Calculated properties

Formula	Space group	System	Functional	Remark	Result	observed
Sc$_5$Bi$_4$Te	Immm	-	PET-MAD-S 1.6 (machine-learned potential)	-	K$_0$ 58 GPa	-
Ti$_2$MnPd$_2$CoAl$_2$	P-4m2	-	LDA	doubtful: it includes the strain energy of another functional's geometry	enthalpy of formation -0.61 eV/atom	-
FeGeO$_2$	Cm	-	r²SCAN+rVV10	-	electron effective mass m* 4.59 m0	-
Sr$_3$Tl	P4/mmm	-	HSE12s	-	K$_0$ 17 GPa	-
GaSeF	C2/m	-	HSE06+D3(BJ)	-	calculated smallest valence-to-conduction band gap at the same k-point 3.112 eV	-
AuCrTe$_2$	Cm	-	r²SCAN	not the ground state	enthalpy of formation -0.22 eV/atom	-
hexagonal Gd2O3	P-3m1	+1.6% biaxial strain in the (11-20) plane	PBEsol	-	lattice constant a 3.736 Å; lattice parameter c 5.927 Å; crystallographic density D$_x$ 8.536 g cm⁻³; average distance from each atom to its closest neighbor 2.300 Å; min. Gd–1NN distance 2.232 Å; longest Gd bond length in the first coordination shell 2.647 Å	unstrained Gd2O3 (Ia-3): density 7.4 g/cm³ (approximate)
HfPdGa	P-62m	-	AM05	-	V/N 16.7 Å³/atom	HfPdGa (P-62c): volume 16.99 Å³/atom (293 K, diffraction)